Simulation summary

Within HSE06, InGa4NAs4 (space group R3m) is found to have a calculated band gap E_g of 0.00 eV.
Hf2Ti2C3 (space group I4/mmm) was studied in PBEsol, where its electron-phonon resistivity at 300 K equals 40.4 μΩ-cm.
MgTlBiCl6 (space group P312) ((11-20)-plane biaxial strain: +1.2%) was studied in PBEsol, where its lowest zone-centre optic mode frequency (negative when imaginary) equals 29.93 cm⁻¹, its mean high-frequency relative permittivity equals 3.537 and its long-wavelength index of refraction (isotropic average) equals 1.881.
KNa3C4N4 (space group Fmm2) was studied in PBEsol, where its formation energy from the elements equals -0.15 eV/atom.
Ta2MoN3 (space group P-62c) was studied in PBEsol, where its cell volume per atom equals 11.0 A^3/atom.
AlInGaBSb2As2 (space group Pm) was studied in PET-MAD-S 1.6 (machine-learned potential), where its G_VRH equals 36.51 GPa, its E_VRH equals 91.60 GPa, its highest phonon frequency at q = 0 for the cell used in the calculation equals 533.0 cm⁻¹, its energy of mixing ΔE_mix (reference states: AlInGaBAs4 and AlInGaBSb4, both in space group Pm) equals 20.7 meV atom⁻¹, its Poisson's ratio (Voigt–Reuss–Hill average) equals 0.255 and its Vickers hardness (empirical model) equals 5.513 GPa.
Experimentally, unstrained TiC (Fm-3m) has a volume of 10.13 Å³/atom (diffraction). rock salt titanium monocarbide (-1% [111] uniaxial strain) was studied in TM, where its cell volume per atom equals 10.0 A^3/atom.
Within optB88-vdW, CuZn2GaTe4 (space group I-42m) (+0.8% biaxial strain in the (100) plane) is found to have a cell volume per atom of 28.9 A^3/atom.
Within r2SCAN, NaLaTe2 (space group R-3m) is found to have a cell volume per atom of 34.9 A^3/atom.
Within r2SCAN, GaAl4AsSb4 (space group R3m) is found to have a formation energy from the elements of -0.29 eV/atom.
Within r2SCAN, iron palladium (FePd) (space group I4_1/amd) ((001)-plane biaxial strain: +1%) (remark: without LO-TO splitting) is found to have a highest-frequency Γ mode without LO–TO splitting of 218 cm⁻¹.
Within r2SCAN+D3(BJ), Y2In2Se5S (space group Cm) (-3% [001] uniaxial strain) is found to have a cell volume per atom of 27.8 A^3/atom.